{"compound": "Ti4Mn6NiSi", "space_group": "No. 164", "method": "r2SCAN meta-GGA", "V/N [Å3/atom]": 14.3}
{"compound": "Ca6CoP4", "space_group": "No. 186", "method": "r2SCAN meta-GGA", "V/N [Å3/atom]": 23.2}
{"compound": "Ni2ZnGa2Bi", "space_group": "No. 164", "method": "DFT (PBE)", "V/N [Å3/atom]": 17.9}
{"compound": "Lu3InC", "space_group": "No. 221", "method": "r2SCAN meta-GGA", "V/N [Å3/atom]": 21.5}
{"compound": "Li4Ba3Ge2N6", "space_group": "No. 12", "method": "r2SCANh", "V/N [Å3/atom]": 14.1}
{"compound": "K2LiWCl6", "space_group": "No. 225", "method": "r2SCAN+rVV10", "V/N [Å3/atom]": 23.9}
{"compound": "HBO2", "space_group": "Pna21", "experiment": "HBO2 (P21/c): volume = 8.79 Å³/atom (183 K, diffraction)", "method": "r2SCAN+rVV10", "V/N [Å3/atom]": 6.7}
{"compound": "Cd2SnGeAs4", "space_group": "No. 82", "method": "r2SCAN+rVV10", "V/N [Å3/atom]": 26.4}
{"compound": "RhVO4", "space_group": "Cmm2", "method": "r2SCAN meta-GGA", "V/N [Å3/atom]": 10.1}
{"compound": "CsRbKSb", "space_group": "No. 216", "method": "r2SCAN+rVV10", "V/N [Å3/atom]": 40.9}
{"compound": "Ra2VO3F3", "space_group": "No. 8", "method": "r2SCAN meta-GGA", "V/N [Å3/atom]": 16.5}
{"compound": "SrCaHf2O6", "space_group": "No. 26", "method": "r2SCAN meta-GGA", "V/N [Å3/atom]": 13.2}